Task: estimate the rev-vdW-DF2 result for GeGa2Te4 [R-3m] (+3% uniaxial strain along [0001], other dimensions held).
Answer: mean distance to the nearest neighbour 2.819 Å, shortest distance from Ga to its first shell of neighbours 2.742 Å and longest distance from Ga to its first shell of neighbours 3.084 Å

Task: estimate the rev-vdW-DF2 result for PbSnS<sub>3</sub> [R3m] (+2.4% (0001) biaxial strain).
Answer: lattice constant a 3.920 Å, lattice constant c 27.71 Å, density 5.702 g/cm³, mean distance to the nearest neighbour 2.681 Å, shortest distance from Sn to its first shell of neighbours 2.645 Å and longest distance from Sn to its first shell of neighbours 2.709 Å
In experiments on unstrained PbSnS3 (orthorhombic, Pnma), the density is 6.01 g/cm³ (calculated from X-ray cell).

Task: estimate the PBE result for HfSnSiGeO<sub>8</sub> [Imm2] (remark: doubtful: it includes the strain energy of another functional's geometry).
Answer: energy of formation -2.1 eV/atom

Task: estimate the PBEsol result for LiSbF<sub>6</sub> [R-3].
Answer: lowest optical phonon at the zone centre (negative if imaginary) 87.34 cm⁻¹, mean electronic relative permittivity 2.076, long-wavelength refractive index (mean over directions) 1.441 and birefringence (extraordinary less ordinary index) 0.001

Task: estimate the PBEsol result for VHfZrNbO8 [I-4] (pressurized to 3 GPa).
Answer: net moment 0.2 μB/atom

Q: What does PBE give for HfMoCo2Si2 [Pmc21] (-1.5% biaxial strain in the (001) plane)?
A: The lattice constant a is 3.632 Å, the lattice constant b is 6.942 Å, the lattice constant c is 6.295 Å, the density is 9.383 g/cm³, the mean distance to the nearest neighbour is 2.380 Å and the shortest distance from Si to its first shell of neighbours is 2.226 Å.

Task: estimate the PET-OMat-S (machine-learned potential) result for beta′-ZnAg.
Answer: energy of formation -0.1 eV/atom
Experimentally, ZnAg (Pm-3m) has a formation enthalpy of -13 kJ/mol.

Task: estimate the PBE result for orthorhombic perovskite BaTiO<sub>3</sub> (uniaxial strain ∥ [100]: -2.4%, transverse dimensions constant).
Answer: energy relative to the unstrained cell 7.022 meV/atom and uniaxial stress, positive in tension -6.815 GPa